Computed values

Calculations on rhombohedral AgInSeTe (#160) with TM yield a cell volume per atom of 30.6 Å3/atom. With rVV10, we obtain for monoclinic C$_6$H$_8$P$_8$S$_8$ (#12) (at 3 GPa) a cell volume per atom of 14.1 Å3/atom. Calculations on orthorhombic NiIr$_5$ (#65) (+1% biaxial strain in the (001) plane) with r2SCAN meta-GGA yield a cell volume per atom of 13.9 Å3/atom. With DFT (PBEsol), we obtain for orthorhombic ZrRu$_3$N$_4$ (#65) a cell volume per atom of 10.0 Å3/atom. Calculations on CsPO2 (P3121) with TPSS yield a cell volume per atom of 25.4 Å3/atom. Calculations on rhombohedral carbon dioxide (#167) with rev-vdW-DF2 yield a cell volume per atom of 14.2 Å3/atom. In the lab, CO2 (Pa-3) shows a volume of 14.82 Å³/atom (150 K, diffraction). With MACE-MPA-0 (machine-learned potential), we obtain for orthorhombic ZrMnIr (#74) (+0.75% biaxial strain in the (001) plane) a cell volume per atom of 16.2 Å3/atom. With PET-OMAD-S (machine-learned potential), we obtain for γ-trisilicon tetranitride (+0.8% uniaxial strain along [110]) a cell volume per atom of 8.3 Å3/atom. In experiments on unstrained Si3N4 (P63/m), the volume is 10.40 Å³/atom (295 K, diffraction). Calculations on monoclinic Pt$_8$SbP$_2$ (#12) with r2SCAN meta-GGA yield a cell volume per atom of 16.1 Å3/atom. Calculations on Sb2PTe3 (Cm) (-0.5% uniaxial strain along [001]) with r²SCAN+D3(BJ) yield a cell volume per atom of 30.1 Å3/atom. With PET-MAD-S 1.6 (machine-learned potential), we obtain for orthorhombic In$_2$Te (#42) a cell volume per atom of 32.8 Å3/atom. Calculations on triclinic C$_3$H$_6$N$_8$ (#2) (at 0.5 GPa) with DFT-LDA yield a cell volume per atom of 7.5 Å3/atom. In the lab, C3H6N8 (P-1) at ambient pressure shows a volume of 8.57 Å³/atom (150 K, diffraction). With PET-OMat-S (machine-learned potential), we obtain for tetragonal BaAgGa$_3$ (#107) a cell volume per atom of 23.9 Å3/atom. Calculations on triclinic C$_{12}$H$_4$P$_2$Se$_2$ (#2) (at 2 GPa) with r²SCAN+D3(BJ) yield a cell volume per atom of 12.7 Å3/atom. With SevenNet-l3i5 (machine-learned potential), we obtain for orthorhombic Sc$_4$VP$_5$ (#71) a cell volume per atom of 18.0 Å3/atom. With DFT (PBEsol), we obtain for Nb3Ir (Pm-3n) (-2.4% biaxial strain in the (111) plane) a cell volume per atom of 16.2 Å3/atom. As measured, unstrained Nb3Ir (Pm-3n) has a volume of 16.92 Å³/atom (diffraction). Calculations on RePd12 (Im-3) with PET-OMat-S (machine-learned potential) yield a cell volume per atom of 15.8 Å3/atom. With r2SCAN meta-GGA, we obtain for tetragonal NdY$_2$O$_4$Cl (#123) (remark: doubtful: the cell isn't fully relaxed) a cell volume per atom of 17.4 Å3/atom. With DFT (PBEsol), we obtain for TiMoTaO6 (P-31c) (-1.5% uniaxial strain along [11-20]) a cell volume per atom of 11.0 Å3/atom. Calculations on orthorhombic IrCr$_2$SbO$_8$ (#65) with DFT (PBEsol) yield a cell volume per atom of 10.4 Å3/atom. Calculations on monoclinic Ni$_2$TeSe$_3$ (#6) with r²SCAN+D3(BJ) yield a cell volume per atom of 19.0 Å3/atom. With HSE06+D3, we obtain for α-CF4 (C2/c) (at 1.5 GPa) a cell volume per atom of 11.7 Å3/atom. In the lab, CF4 (C2/c) at ambient pressure shows a volume of 13.32 Å³/atom (diffraction). With SevenNet-l3i5 (machine-learned potential), we obtain for tetragonal CdZnO$_2$ (#141) a cell volume per atom of 12.1 Å3/atom. With vdW-DF3-opt1, we obtain for Ba2ScBiO6 (Fm-3m) a cell volume per atom of 14.7 Å3/atom.